* InGaAl2O6 (Cm): SevenNet-0 (machine-learned potential) (remark: without LO-TO splitting) maximum zone-center phonon frequency (no LO-TO splitting) 768 1/cm
* InSbSeTe$_2$ (P2$_1$/m, No. 11): PET-OMAD-S+D3(BJ) (machine-learned potential) (remark: without LO-TO splitting) maximum zone-center phonon frequency (no LO-TO splitting) 174 1/cm
* rhombohedral potassium niobate, uniaxial [11$\bar{2}$0] strain of -0.8%: DFT (PBE) (remark: without LO-TO splitting) maximum zone-center phonon frequency (no LO-TO splitting) 596 1/cm [experimental value: unstrained KNbO3 (R3m): highest zone-centre phonon 600 cm⁻¹ (A1(TO) frequency)]
* AuNiZn2 (Fm-3m): DFT (PBEsol) (remark: without LO-TO splitting) maximum zone-center phonon frequency (no LO-TO splitting) 189 1/cm
* ordered Sn$_{0.2}$Si$_{0.8}$C (Imm2, No. 44): DFT (PBEsol) (remark: without LO-TO splitting) maximum zone-center phonon frequency (no LO-TO splitting) 863 1/cm
* LaAlTe$_3$ (I$\bar{4}$m2, No. 119): DFT (PBEsol) (remark: without LO-TO splitting) maximum zone-center phonon frequency (no LO-TO splitting) 298 1/cm
* CuPt-ordered InGaAs2 (R3m), +1% biaxial strain in the (0001) plane: DFT (PBEsol) (remark: without LO-TO splitting) maximum zone-center phonon frequency (no LO-TO splitting) 241 1/cm
* ordered In$_{0.5}$Al$_{0.5}$N (P3m1, No. 156): DFT (PBEsol) (remark: without LO-TO splitting) maximum zone-center phonon frequency (no LO-TO splitting) 707 1/cm
* HfSnO4 (Cmmm), +2.4% uniaxial strain along [001], other dimensions held: DFT (PBEsol) (remark: without LO-TO splitting) maximum zone-center phonon frequency (no LO-TO splitting) 736 1/cm
* YSc$_2$BN$_4$ (I4/mmm, No. 139): PET-OMAD-S (machine-learned potential) (remark: without LO-TO splitting) maximum zone-center phonon frequency (no LO-TO splitting) 877 1/cm
* L10 PtPd: rVV10 (remark: without LO-TO splitting) maximum zone-center phonon frequency (no LO-TO splitting) 195 1/cm
* In$_5$GaAs$_6$ (P31m, No. 157): DFT (PBEsol) (remark: without LO-TO splitting) maximum zone-center phonon frequency (no LO-TO splitting) 240 1/cm